Within EAM (force field), C14 Laves phase TiFe2 [P63/mmc] (+3.6% strain along [0001], no Poisson relaxation) is found to have an energy relative to the unstrained cell of 15.34 meV/atom and a uniaxial stress, positive in tension of 9.916 GPa. Within SCAN, trigonal Pb3SiC2 [P3m1] is found to have a density of states within about 0.2 eV of the Fermi level of 0.289 states/eV per atom. Within PET-OMAD-S (machine-learned potential), TiNiSi2 [P4/mmm] (+1.5% biaxial strain in the (110) plane) is found to have a volume of 12.6 Å³/atom. Within LDA, rhombohedral ScBiSe2Te [R3m] is found to have a formation energy of -0.90 eV/atom. tetragonal RbMg2AsSe [I-4m2] was studied in LDA, where its mean electron effective mass equals 0.13 m_e. Within PBE, hexagonal ZrN [P63/mmc] (input structure in space group P63/mmc) is found to have a formation energy of -1.76 eV/atom. Measurements on ZrN (B1, Fm-3m) find a formation enthalpy of -368.4 kJ/mol. Within LDA, tetragonal Mn6ZnGeC2 [P4/mmm] is found to have a formation energy of -0.07 eV/atom. Within PBEsol, a free-standing 2D crystal of HfZrN2Cl2 is found to have a lattice constant a of 3.572 Å, a mean distance to the nearest neighbour of 2.316 Å and a height between the outermost atoms of 6.173 Å. Within r²SCAN, cubic NbN [Fm-3m] is found to have a volume of 11.0 Å³/atom. Experimentally, it has a volume of 10.47 Å³/atom (diffraction). MoCoNiSi6 [I4mm] was studied in MACE-MPA-0 (machine-learned potential), where its formation energy equals -0.27 eV/atom. rhombohedral InGa4AlP6 [R3] was studied in HSE06@PBE, where its theoretical smallest direct gap equals 2.087 eV. Within r2SCAN+rVV10, cubic Fe3O4 [Fd-3m] (under 8 GPa pressure) is found to have a density of states within about 0.4 eV of the Fermi level of 0.388 states/eV per atom, a spin polarisation near the Fermi level of -86.53 % and a largest spin moment on one atom of 3.730 μB. Measurements on Fe3O4 (Fd-3m) at ambient pressure find an ordered moment of 3.6 μB (single crystal, for Fe, 298 K, B (octahedral) site, possibly 1.2% Ti, room temperature uncertain). rhombohedral InAlPAs [R3m] was studied in HSE06, where its theoretical smallest direct gap equals 1.560 eV. Within SevenNet-l3i5 (machine-learned potential), LiZn13 [Fm-3c] is found to have a formation energy of -0.03 eV/atom. Within r2SCAN+D3(BJ), rhombohedral ReSTe [R3m] (under biaxial strain of +2% in the (0001) plane) is found to have a lattice constant a of 3.345 Å, a lattice constant c of 19.51 Å, a density of 9.117 g/cm³, a mean distance to the nearest neighbour of 2.496 Å, a shortest distance from Re to its first shell of neighbours of 2.369 Å and a longest distance from Re to its first shell of neighbours of 2.369 Å. Within r²SCAN, orthorhombic HfTiSi2 [Pmmm] is found to have a density of states within about 0.2 eV of the Fermi level of 0.455 states/eV per atom and a mean Fermi velocity of 4.866 10⁵ m/s. Within MS2, K2Te [Fm-3m] is found to have a mean electron effective mass of 0.33 m_e. zinc-blende CdS [F-43m] was studied in MACE-MPA-0+D3(BJ) (machine-learned potential) (remark: without LO-TO splitting), where its highest zone-center phonon frequency equals 224 cm-1. As measured, CdS (F-43m) has a highest zone-centre phonon of 246 cm⁻¹ (film, 4.1 nm, 100 K, in situ resonant Raman). CdCl2 [R-3m] (+1.5% shear strain between [0001] and [1-100]) was studied in r2SCAN+D3(BJ), where its theoretical smallest direct gap equals 4.258 eV. Experiment gives unstrained CdCl2 (R-3m) a band gap of 6.4 eV (single crystal, near-normal-incidence reflectance). Within PET-OMat-S (machine-learned potential), monoclinic Ag3Cu3Sn2 [Pm] (under biaxial strain of +2% in the (001) plane) is found to have an energy relative to the unstrained cell of 2.432 meV/atom and a mean in-plane stress, positive in tension of 1.098 GPa. A free-standing 2D crystal of WMoTe4 was studied in PBE, where its density of states within about 0.2 eV of the Fermi level equals 0.175 states/eV per atom. rhombohedral GaBP2 [R3m] (under biaxial strain of -3% in the (0001) plane) was studied in r²SCAN (remark: without LO-TO splitting), where its highest zone-center phonon frequency equals 736 cm-1. Within RPBE, a free-standing 2D crystal of GeSb2Se2Te2 (in-plane ε_xx = ε_yy = +1.5%) is found to have a mean electron effective mass of 0.12 m_e. Within PBE, monoclinic Zr2SnPtS8 [C2/m] is found to have a mean electron effective mass of 0.45 m_e.